InGa2PSb2 (I-4m2) was studied in r²SCANh, where its calculated direct band gap equals 0.729 eV.

Within optB88-vdW, LuHAt2 (P6_3/mmc) is found to have a calculated direct band gap of 2.879 eV.

Mg2HgZn2O5 (R3m) (at 3 GPa) was studied in optPBE-vdW (remark: doubtful: the gap is so narrow that the bands may be crossed or inverted), where its calculated direct band gap equals 0.073 eV.

Experimentally, In0.5Al0.5N (alloy, wurtzite, P63mc) has an optical gap of 2.56 eV (film, sputtered on sapphire, degenerate n-type 10^20-10^21 cm-3, Burstein-Moss shifted). ordered In0.5Al0.5N (P3m1) (-0.5% biaxial strain in the (11-20) plane) was studied in GW (G₀W₀@r²SCAN), where its calculated direct band gap equals 2.199 eV.

Ge6SiO8 (F-43m) (on the lattice of Sn6SiO8) was studied in MS-B86bl, where its calculated direct band gap equals 3.169 eV.

RbAsH2 (Cm) (on the lattice of CsAsH2) was studied in HSE06@PBE, where its calculated direct band gap equals 2.287 eV.

In experiments on Al0.75Ga0.25N (alloy, wurtzite, P63mc), the band gap is 5.25 eV (film, 300 K, deep-UV photoluminescence). GaAl3N4 (P-43m) (+0.75% biaxial strain in the (111) plane) was studied in HSE06 hybrid DFT, where its calculated direct band gap equals 4.589 eV.

Within HSE12s, HfTiGe2O8 (I-4) is found to have a calculated direct band gap of 4.738 eV.

LaAuSe2 (Pnnm) was studied in DFT-LDA, where its calculated direct band gap equals 1.532 eV.

B3PAsSb (P3m1) (+1.6% uniaxial strain along [0001]) was studied in TASK, where its calculated direct band gap equals 1.882 eV.

Experimentally, Sr2CdTeO6 (P21/c) has a band gap of 3.8 eV (powder, diffuse reflectance). Sr2CdTeO6 (Fm-3m) was studied in HSE06 hybrid DFT, where its calculated direct band gap equals 3.307 eV.

Within OFR2, GaAlN2 (Pmmn) is found to have a calculated direct band gap of 2.533 eV.